Simulation summary

Calculations on NdVGe3 (P6_3/mmc, #194) with DFT-r2SCAN yield a volume of 19.2 Å³ per atom. With DFT-r2SCAN, we obtain for NiMn2S4 (Imma, #74) a volume of 17.6 Å³ per atom. With r2SCAN+rVV10, we obtain for Al2SnTe (I-42d) a volume of 30.0 Å³ per atom. When Na4SnO4 (P-1) is measured, the volume is 15.05 Å³/atom (293 K, diffraction). With DFT-r2SCAN, we obtain for sodium orthostannate (P-1, #2) a volume of 14.8 Å³ per atom. Measurements on SiC4H8Br4 (P-421c) find a volume of 15.38 Å³/atom (diffraction). Calculations on SiC4H8Br4 (P-421c) with DFT-r2SCAN yield a volume of 15.8 Å³ per atom. With DFT-HSE06, we obtain for Ag2CdGeSe4 (Pc, #7) a volume of 26.8 Å³ per atom. With DFT-r2SCAN, we obtain for Mn2FeAsO6 (P2_1/c, #14) a volume of 9.9 Å³ per atom. Experimentally, Li2RhGa (F-43m) has a volume of 13.72 Å³/atom (diffraction). With DFT-r2SCAN, we obtain for Li2RhGa (F-43m, #216) a volume of 13.1 Å³ per atom. In experiments on RuSe2 (Pa-3), the volume is 17.41 Å³/atom (diffraction). With r2SCANh, we obtain for pyrite-type ruthenium diselenide a volume of 17.6 Å³ per atom. With DFT-r2SCAN, we obtain for Fe14GaGe (Cmmm, #65) a volume of 12.0 Å³ per atom. Calculations on Gd3CuO6 (R-3, #148) with r2SCAN+U+rVV10 yield a volume of 13.8 Å³ per atom. Experiment gives CaCoSi2O6 (C2/c) a volume of 11.09 Å³/atom (diffraction). With r2SCAN+U, we obtain for CaCoSi2O6 pyroxene a volume of 11.1 Å³ per atom. Calculations on MgMnN2 (Pnma, #62) with DFT-r2SCAN yield a volume of 10.7 Å³ per atom. With DFT-HSE06, we obtain for BaAl2GeS6 (P1) a volume of 23.7 Å³ per atom. With DFT-PBEsol, we obtain for V3Cr2Ga (P-3m1, #164) a volume of 12.4 Å³ per atom. Calculations on MgMo2O5 (Cmcm, #63) with DFT-r2SCAN yield a volume of 12.4 Å³ per atom. With HSEsol, we obtain for Cd2MnTe3 (I-4m2, #119) a volume of 33.0 Å³ per atom. With DFT-r2SCAN, we obtain for VPd15Sn4 (P4/mmm) a volume of 15.7 Å³ per atom. When SrIn2P2 (P63/mmc) is measured, the volume is 25.86 Å³/atom (90 K, diffraction). Calculations on SrIn2P2 (P6_3/mmc, #194) with r2SCAN+rVV10 yield a volume of 26.1 Å³ per atom. Experiment gives Ba3Sb2O6 (P-1) a volume of 20.26 Å³/atom (diffraction). Calculations on Ba3Sb2O6 (P-1) with DFT-r2SCAN yield a volume of 20.4 Å³ per atom. Calculations on Ba4ZnSi3 (Pmm2) with DFT-r2SCAN yield a volume of 33.2 Å³ per atom. In experiments on La2CCl (R-3m), the volume is 23.54 Å³/atom (diffraction). With DFT-r2SCAN, we obtain for La2CCl (R-3m, #166) a volume of 23.7 Å³ per atom. With DFT-r2SCAN, we obtain for Si2BP (I-42d, #122) a volume of 15.2 Å³ per atom. With DFT-r2SCAN, we obtain for Sr2TeF2 (I4/mmm, #139) a volume of 22.8 Å³ per atom. With DFT-r2SCAN, we obtain for Tc3Rh (P6_3/mmc, #194) a volume of 14.0 Å³ per atom. With r2SCAN+rVV10, we obtain for Si4Te3Se (P2/c) a volume of 23.8 Å³ per atom. Calculations on Ti4Ta2C5 (C2, #5) (spin-restricted) with DFT-r2SCAN yield a volume of 11.4 Å³ per atom. When Cr5S6 (P-31c) is measured, the volume is 16.21 Å³/atom (diffraction). With DFT-r2SCAN, we obtain for murchisite (Cr5S6) (P-31c, #163) a volume of 16.6 Å³ per atom. With DFT-r2SCAN, we obtain for La2GdO3 (Immm) a volume of 16.2 Å³ per atom. Calculations on silicon monoselenide (Cmc2_1, #36) with rev-vdW-DF2 yield a volume of 24.3 Å³ per atom. With DFT-r2SCAN, we obtain for ReCoBe (Imma, #74) a volume of 10.6 Å³ per atom. Calculations on Mn3Pd5 (Cmmm, #65) with DFT-r2SCAN yield a volume of 14.9 Å³ per atom.